Computed values

| Crystal | Space group | System | lab value | Method | Volume per atom [Å^3/atom] |
|---|---|---|---|---|---|
| KMnP | P4/nmm | - | volume = 23.36 Å³/atom (diffraction) | DFT (r2SCAN) | 22.8 |
| CsRbPa2Se6 | Fm-3m | - | - | DFT (r2SCAN) | 33.4 |
| CoMnF4 | I41md | - | - | r²SCAN+U | 12.4 |
| KEr2CuSe4 | Cmcm | - | volume = 24.69 Å³/atom (diffraction) | DFT (r2SCAN) | 25.0 |
| CaTaN2 | P63/mmc | - | - | DFT (r2SCAN) | 12.0 |
| LiBeAs | P4/nmm | - | volume = 14.57 Å³/atom (diffraction) | DFT (r2SCAN) | 14.4 |
| Hg2Au4SeS3 | P21 | - | - | r²SCAN+rVV10 | 22.9 |
| BaMnCoSi2 | P4/nmm | - | - | DFT (r2SCAN) | 20.2 |
| Ni8Fe3S12 | P-31m | - | - | DFT (r2SCAN) | 14.7 |
| NaYPb | F-43m | - | - | DFT (r2SCAN) | 32.3 |
| MnFe3O5 | Cmcm | - | - | r²SCAN+U | 10.2 |
| K2CuAuF6 | I4/mmm | - | - | DFT (r2SCAN) | 15.3 |
| BaCaPb | F-43m | - | - | hybrid DFT (HSE06) | 44.1 |
| O2H5Cl | C2/m | non-spin-polarized | O2H5Cl (P21/c): volume = 9.90 Å³/atom (diffraction) | optB86b-vdW | 9.6 |
| CaSnN2 | I-42d | no spin | - | DFT (r2SCAN) | 15.8 |
| Os4RhIr4 | I4/mmm | - | - | DFT-PBE | 14.4 |
| CrTa3Se6 | P6322 | - | - | DFT-PBE | 20.2 |
| TlBAs2 | I-42d | - | - | DFT (r2SCAN) | 20.4 |
| cesium hexafluorostannate | P-3m1 | - | - | DFT (r2SCAN) | 19.3 |
| Gd2YbTlN | P4/mmm | - | - | DFT (r2SCAN) | 22.8 |
| La(CN2)F | P21/m | - | - | DFT (r2SCAN) | 13.5 |
| K2BaPt2Te4 | Immm | - | - | r²SCAN+rVV10 | 31.9 |
| Cs2TiBr6 | Fm-3m | - | - | r²SCAN+rVV10 | 33.2 |
| Rh3Sn | I4/mmm | - | - | DFT-PBE | 15.5 |
| HfZr3O8 | I-42m | - | - | DFT (r2SCAN) | 11.2 |
| AlSeBr | Pca21 | - | - | HSE06+D3 | 27.3 |
| CsSrSb | P4/nmm | - | - | DFT (r2SCAN) | 48.4 |
| NiBrCl2 | P-1 | - | - | r²SCAN+rVV10 | 23.9 |
| CuMoSe2 | Cm | - | - | DFT (r2SCAN) | 18.6 |
| Ra2DyBiO6 | Fm-3m | - | - | r²SCAN+rVV10 | 16.2 |
| CoGeO3(OH) | Pm | non-spin-polarized | - | DFT (r2SCAN) | 8.0 |
| La4Co3O10 | I4/mmm | - | - | DFT (r2SCAN) | 12.1 |